First-principles data

optB86b-vdW predicts that 1T-vanadium(IV) sulfide has a net magnetic moment μ of 0.19 μB/atom. WC predicts that tetragonal Ga2Hf2MoV in P-4m2 has an average volume per atom of 16.8 Å³/atom. GFN1-xTB (tight binding) gives h-boron nitride in P63/mmc (+2.4% uniaxial strain parallel to [1-100]) an average volume per atom of 9.5 Å³/atom. Experimentally, unstrained BN (P63/mmc) has a volume of 9.04 Å³/atom (diffraction). DSH gives tetragonal AlBGa2N4 in P-42m a calculated band gap E_g of 4.71 eV. HSE06 predicts that orthorhombic CNTi2W2 in Imm2 has an average volume per atom of 12.1 Å³/atom. PBEsol gives KBe2BO3F2 in R32 an average volume per atom of 11.9 Å³/atom. When it is measured, the volume is 11.78 Å³/atom (diffraction). r²SCAN predicts that tetragonal GeMoTi in I4/mmm has an average volume per atom of 16.0 Å³/atom. PET-OMat-S (machine-learned potential) gives tetragonal Au2NbV in P4/mmm (-1.5% (110) biaxial strain) an average volume per atom of 16.5 Å³/atom. PBEsol predicts that tetragonal TeYZr in P4/nmm (cell parameters taken from ScZrTe) has a phonon contribution to the basal-plane electrical resistivity at room temperature of 16.24 micro-ohm cm, a ρ_ph(300 K) along c of 66.39 micro-ohm cm, a λ of 0.307 and a 300 K electron mean free path of 8.880 nm. MACE-MPA-0 (machine-learned potential) gives Ti3Ru in Cmcm a formation energy of -0.35 eV per atom. optB86b-vdW gives tetragonal Al3FeMn2 in P4/mmm (remark: doubtful: it includes the strain energy of another functional's geometry) a formation energy of -0.28 eV per atom. r²SCAN gives orthorhombic Al2NP in Pmn21 (-1.5% (001) biaxial strain) an E(ε) − E(0) of 6.843 meV/atom and a ⟨σ_∥⟩ (tension positive) of -5.032 GPa. r²SCAN predicts that MgCd2Zn2Te5 in Imm2 has a formation energy of -0.65 eV per atom. SOGGA gives monoclinic HgSe2TeZn2 in Cm (strained +1.5% in shear between [100] and [010]) a lowest Γ-point phonon frequency excluding acoustic modes (imaginary reported as negative) of 18.02 cm^-1. LDA gives rhombohedral MoS2 (molybdenum(IV) sulfide) in R-3m (cell parameters taken from HfS2) a net magnetic moment μ of 0.00 μB/atom. vdW-DF-cx gives orthorhombic GaLa2Ni in Amm2 (cell parameters taken from La2PtGa) a DOS near E_F (about ±0.2 eV) of 1.332 states/eV per atom and an average v_F of 1.878 10⁵ m/s. SevenNet-0+D3(BJ) (machine-learned potential) predicts that rhombohedral GeSbSe3 in R-3 (cell parameters taken from SiSbSe3) has a lowest Γ-point phonon frequency excluding acoustic modes (imaginary reported as negative) of 34.09 cm^-1. r²SCAN predicts that tetragonal CaGaZr in P4/nmm has an out-of-plane (c-axis) ρλ product of 99.81 10⁻¹⁶ Ω m². r2SCAN-L predicts that orthorhombic Ca3O4V in Cmmm (remark: not the ground state; doubtful) has an orientationally averaged effective hole mass (harmonic average) of 6.579 m_e. PBEsol predicts that trigonal LaLiS2 in P-3m1 has a formation energy of -1.75 eV per atom. PBEsol gives ZnS in P63mc (+1% uniaxial strain along [1-100]) an E(ε) − E(0) of 0.595 meV/atom and a stress along the uniaxial loading direction (positive for tension) of 1.004 GPa. PBEsol gives monoclinic ZnSnO3 (zinc tin trioxide) in C2/m a calculated band gap E_g of 0.80 eV. Experimentally, ZnSnO3 (R-3) has an optical gap of 3.7 eV (at an unstated temperature, by optical absorption). PET-MAD-S 1.6 (machine-learned potential) predicts that trigonal Na2PbS2 in P-3m1 has an isotropic shear modulus μ (Hill approximation) of 20.62 GPa, a Young's modulus (Voigt–Reuss–Hill average) of 52.79 GPa, an elastic tensor component C11 of 67.84 GPa, an elastic tensor component C12 of 28.04 GPa, an elastic tensor component C13 of 29.02 GPa and an elastic tensor component C33 of 53.99 GPa. r²SCAN gives rhombohedral AsGa4In3P6 in R3m (+1.5% (0001) biaxial strain) an average volume per atom of 23.5 Å³/atom. PBEsol gives cubic CoGaSn in F-43m an incompressibility of 121 GPa. PBEsol predicts that tetragonal AgMgSr4 in P4/mmm has an incompressibility of 19 GPa. r²SCAN gives tetragonal LaLuP2 in P4/mmm a formation energy of -1.71 eV per atom. r²SCAN predicts that monoclinic gallia has a Tr(κ_L)/3 at room temperature of 18.35 W/(m·K) and an average κ_L at room temperature (isotopically pure) of 18.54 W/(m·K). As measured, it has a thermal conductivity of 0.2 W/(cm K), or 20 W/(m K) (β). PBEsol predicts that trigonal HNaPRb in P3m1 has a formation energy of -0.33 eV per atom. r²SCAN predicts that MgZn3Te4 in P-43m has a formation energy referenced to the F-43m phases of ZnTe and MgTe of 15.50 meV/atom. PBEsol predicts that trigonal As3B2Ga4Sb3 in P3m1 (+1% (0001) biaxial strain) has an E(ε) − E(0) of 1.850 meV/atom and a ⟨σ_∥⟩ (tension positive) of 1.320 GPa. HSE12s gives monoclinic Al3CN2Ti6 in C2/m a lowest Γ-point phonon frequency excluding acoustic modes (imaginary reported as negative) of 195.2 cm^-1.